First-principles data

At the rev-vdW-DF2 level, BePbSSe [No. 156] shows a volume per atom of 24.3 Å^3/atom.
At the revPBE+D3 level, MgZnTe2 [No. 115] shows a volume per atom of 31.2 Å^3/atom.
According to PET-MAD-S 1.6 (machine-learned potential), CuGaAsF [I212121] has a volume per atom of 20.2 Å^3/atom.
At the SevenNet-0 (machine-learned potential) level, PtNi3 [No. 12] shows a volume per atom of 12.2 Å^3/atom.
According to PET-MAD-S 1.6 (machine-learned potential), body-centered cubic Mo has a volume per atom of 15.8 Å^3/atom. Experimentally, Mo (Im-3m) has a volume of 15.57 Å³/atom (diffraction).
At the DFT-PBE level, Ge2SiC [No. 160] (8 GPa) shows a volume per atom of 14.7 Å^3/atom.
According to MACE-MPA-0 (machine-learned potential), Al4HfTiC5 [No. 160] has a volume per atom of 11.5 Å^3/atom.
At the SevenNet-0 (machine-learned potential) level, Li3Co2ZnO6 [C2/m] shows a volume per atom of 8.7 Å^3/atom.
According to MACE-MPA-0+D3(BJ) (machine-learned potential), LiMnO2 [No. 2] has a volume per atom of 9.6 Å^3/atom. When LiMnO2 (Pmmn) is measured, the volume is 9.17 Å³/atom (diffraction).
According to DFT (LDA), TiZr2Ta5Si4 [No. 35] (-2% [010] uniaxial strain) has a volume per atom of 15.9 Å^3/atom.
At the DFT (LDA) level, Ni7Si4 [P-6m2] (+1% biaxial strain in the (0001) plane) shows a volume per atom of 11.0 Å^3/atom.
At the MACE-MPA-0 (machine-learned potential) level, Fe2PtNi9 [No. 123] shows a volume per atom of 11.5 Å^3/atom.
At the SevenNet-l3i5 (machine-learned potential) level, Sr2MgWO6 [No. 87] shows a volume per atom of 12.9 Å^3/atom.
At the SevenNet-0 (machine-learned potential) level, LiNiP2O7 [No. 5] ((100) in-plane biaxial strain of +0.8%) shows a volume per atom of 11.1 Å^3/atom.
According to revTPSS, PbTiO2S [Amm2] (at 12 GPa) has a volume per atom of 14.2 Å^3/atom.
According to rev-vdW-DF2, Re2O4Cl5 [P1] (+0.75% biaxial strain in the (001) plane) (remark: doubtful: the cell isn't fully relaxed) has a volume per atom of 22.0 Å^3/atom. Experiment gives unstrained Re2O4Cl5 (P1) a volume of 22.82 Å³/atom (diffraction).
At the PET-OMAD-S (machine-learned potential) level, Ga2TeS [P4/mmm] (at 1 GPa) shows a volume per atom of 20.9 Å^3/atom.
According to PET-OMat-S+D3(BJ) (machine-learned potential), zinc-blende GaSb ((110) in-plane biaxial strain of +1.5%) has a volume per atom of 29.4 Å^3/atom.
According to DFT-PBE, MoAg [Pm-3m] has a volume per atom of 16.7 Å^3/atom.
According to DFT-PBEsol, face-centered cubic Au has a volume per atom of 17.0 Å^3/atom. When Au (Fm-3m) is measured, the volume is 16.96 Å³/atom (diffraction).
At the revPBE level, SrFI [No. 194] shows a volume per atom of 28.2 Å^3/atom.
According to DFT-r2SCAN, Co4GeSi3 [No. 146] ((0001) in-plane biaxial strain of -1%) has a volume per atom of 10.8 Å^3/atom.
According to DFT-r2SCAN, Zr3Si3N8 [No. 146] ((0001) in-plane biaxial strain of -1.2%) has a volume per atom of 11.6 Å^3/atom.
At the GFN1-xTB (tight binding) level, B5P3As2 [No. 160] ((0001) in-plane biaxial strain of +3%) shows a volume per atom of 13.0 Å^3/atom.